Computed values

| Crystal | Symmetry | System | Theory | Remark | Result | measured |
|---|---|---|---|---|---|---|
| monoclinic Ag2 S1 Se3 Si1 Zn1 | Cm, No. 8 | (100)-plane biaxial strain: -2.4%, cell clamped out of plane | DD-r²SCANH | - | calculated VBM–CBM gap 2.00 eV | - |
| L12 ZrRh3 | Pm-3m, No. 221 | - | r²SCAN+rVV10 | - | formation energy from the elements -0.75 eV atom⁻¹ | - |
| cubic HfScTa4 intermetallic | F-43m, No. 216 | - | HSE06 | without LO-TO splitting | highest-frequency Γ mode without LO–TO splitting 204 1/cm | - |
| monoclinic palladium platinum sulfide (PdPtS4) | P2/m, No. 10 | - | rVV10 | - | cell volume per atom 18.7 Å³ per atom | - |
| ZrTiV4Mo6 | C2/m | - | r2SCAN | - | density of states within about 0.4 eV of the Fermi energy 1.038 states/eV per atom; highest Γ-point phonon frequency of the simulation cell 287.7 1/cm; formation energy referenced to the Cmmm phases of TiV2Mo3 and ZrV2Mo3 7.116 meV atom⁻¹ | - |
| rutile SnO2 | P4_2/mnm, No. 136 | - | DD-RSH-CAM | - | calculated VBM–CBM gap 3.97 eV | band gap = 3.8 eV (rutile, powder, UV-vis-NIR diffuse reflectance) |
| orthorhombic scandium germanide (ScGe2) | Cmcm, No. 63 | +3.6% [001] uniaxial strain, lateral dimensions fixed | r2SCAN | - | average distance from each atom to its closest neighbor 2.728 Å; shortest Ge–neighbor distance in the first coordination shell 2.581 Å; longest Ge–X distance (X = first-shell neighbor) 3.071 Å | - |
| MoN | P63/mmc | at 1.5 GPa | r2SCAN | - | volumetric strain -0.401 % | - |
| tetragonal Ba2CaAu intermetallic | P4/mmm, No. 123 | - | LDA | - | cell volume per atom 36.0 Å³ per atom | - |
| orthorhombic ordered Sn0.5Ge2.5Pb | Cmm2, No. 35 | - | PET-OMAD-S (machine-learned potential) | - | formation energy from the elements 0.18 eV atom⁻¹ | - |
| 2H-VSe2 | - | - | HSE06+D3(BJ) | - | minimum optical phonon frequency ω_min at the Γ point (imaginary modes negative) 33.08 1/cm | - |
| tetragonal cesium magnesium cadmium phosphide (CsMg2Cd2P3) | P4mm, No. 99 | - | PBEsol | - | elastic stiffness constant C13 13.98 GPa; elastic stiffness constant C33 43.74 GPa; elastic stiffness constant C44 11.72 GPa; Poisson's ratio (Voigt–Reuss–Hill average) 0.248; longitudinal sound speed in the polycrystalline material 3.776 km s⁻¹; transverse sound velocity vt of the polycrystalline aggregate 2.187 km s⁻¹ | - |
| ScRhCuAu | Pmmm | - | PBEsol | - | minimum optical phonon frequency ω_min at the Γ point (imaginary modes negative) 126.7 1/cm; electron-phonon interaction constant lambda 0.067; 300 K electron mean free path 48.65 nm | - |
| monoclinic K1 Na2 O1 P1 S3 | Cm, No. 8 | +4.5% biaxial strain parallel to (001) | r²SCAN+D3(BJ)-ATM | - | average high-frequency dielectric constant 3.217; isotropically averaged refractive index n(λ → ∞) 1.794 | - |
| orthorhombic Cu2 Ge1 Se3 | Cmc2_1, No. 36 | - | r2SCAN | - | D_calc 5.605 g cm⁻³; average distance from each atom to its closest neighbor 2.382 Å; unit cell dimension a 11.73 Å; unit-cell parameter b 6.791 Å; cell parameter along the c axis 6.498 Å; closest interatomic contact involving copper 2.399 Å | Cu2 Ge1 Se3 (ZnS type): density = 5.65 g/cm³ (X-ray) |
| orthorhombic iron niobium oxide (FeNbO4) | Cmmm, No. 65 | - | r2SCAN | not the ground state | minimum optical phonon frequency ω_min at the Γ point (imaginary modes negative) -37.56 1/cm | - |